Pb4Sn3S5Se2 [R3m], -2% biaxial strain in the (0001) plane by PBE => energy relative to the unstrained cell 5.452 meV/atom, mean in-plane stress, positive in tension -1.616 GPa
Gd2MnNiO6 [P21/c] by PBE+U => net moment 1.90 μB/atom; vs expt.: saturation moment per atom 1.89 μB (monoclinic double perovskite P21/n, ceramic, 2 K, SQUID-VSM isothermal magnetisation)
AlGaPAs [Pmm2], uniaxial strain ε = -2.4% along [010] by rSCAN => hole mass (harmonic mean over directions) 0.243 m_e, energy relative to the unstrained cell 5.377 meV/atom, uniaxial stress, positive in tension -3.340 GPa
Cd2CaPbO4 [P4/mmm] by PBE => calculated band gap 0.00 eV
CuCaP [P63/mmc], uniaxial strain ε = -1.5% along [0001] by r2SCAN (remark: doubtful: the gap is so narrow that the bands may be crossed or inverted) => calculated smallest direct gap 1.071 eV
In2Ag2SSe3 [C2], uniaxial strain ε = -1.5% along [100] by PET-MAD-S 1.6 (machine-learned potential) => volume 26.7 Å³/atom
delta′-NbN [P63/mmc], -0.8% biaxial strain in the (0001) plane by MACE-MPA-0 (machine-learned potential) => energy relative to the unstrained cell 2.447 meV/atom, mean in-plane stress, positive in tension -4.542 GPa
LiNbCl6 [R-3] by PBE => bulk modulus 14 GPa
B2 AlPt [Pm-3m] by PBE => volume 14.8 Å³/atom
S (sulphur) [P3121], +1.6% equibiaxial strain in (11-20) by PET-OMat-S+D3(BJ) (machine-learned potential) => lowest optical phonon at the zone centre (negative if imaginary) 127.0 cm⁻¹
AlMo [Cmmm] by PBEsol (remark: doubtful: it includes the strain energy of another functional's geometry) => energy of formation -0.11 eV/atom
Sc2Ga2AlN5 [R3m] by PBEsol => volume 9.9 Å³/atom
Al4InN5 [R-3m], -1.5% equibiaxial strain in (0001) by AM05 => mean electron mass 0.54 m_e
MgCuO2 [P-6m2] by PET-OMat-S (machine-learned potential) => volume 11.2 Å³/atom
ZrHfS2Se2 [P-3m1], +1% equibiaxial strain in (0001) by PET-OMAD-S+D3(BJ) (machine-learned potential) (remark: without LO-TO splitting) => top optical phonon 314 cm-1
Al2Sc3N5 [C2/m] by PET-OMAD-S (machine-learned potential) => energy of formation -1.72 eV/atom
Zn5MgO6 [Cm], -1.2% equibiaxial strain in (001) by SevenNet-0 (machine-learned potential) => volume 12.2 Å³/atom
AlGa5N6 [P31m] by GFN1-xTB (tight binding) => volume 12.8 Å³/atom
ZrPCl [P3m1], -2.4% equibiaxial strain in (0001) by PBE+D3(BJ) => volume 21.9 Å³/atom
MoZrBa2O6 [Fm-3m], uniaxial strain ε = -3.6% along [111] by PBEsol => volume 13.6 Å³/atom
Ti3Zr2N5 [I4/mmm], -1.5% equibiaxial strain in (001) by PET-MAD-S 1.6 (machine-learned potential) => energy relative to the unstrained cell 9.152 meV/atom, mean in-plane stress, positive in tension -9.445 GPa
GaB3N2P2 [Amm2], at 1.5 GPa by PBEsol => volume 10.2 Å³/atom
CdZn3S2Te2 [P-4m2], +1.6% biaxial strain in the (001) plane, other dimensions held by PBE => mean electron mass 0.08 m_e
Co4LuB [P6/mmm], moments aligned ferromagnetically by r2SCAN+rVV10 (remark: doubtful: it includes the strain energy of another functional's geometry) => energy of formation -0.26 eV/atom